Computed values

antifluorite Rb2S (space group Fm-3m), at 2 GPa by CHGNet 0.3.0 (machine-learned potential) => mean atomic volume 36.2 Å³/atom [experiment: Rb2S (Fm-3m) at ambient pressure: volume 37.31 Å³/atom (diffraction)]
WMoAl₁₀ (space group P312), at p = 16 GPa by PET-OMat-S (machine-learned potential) => mean atomic volume 13.9 Å³/atom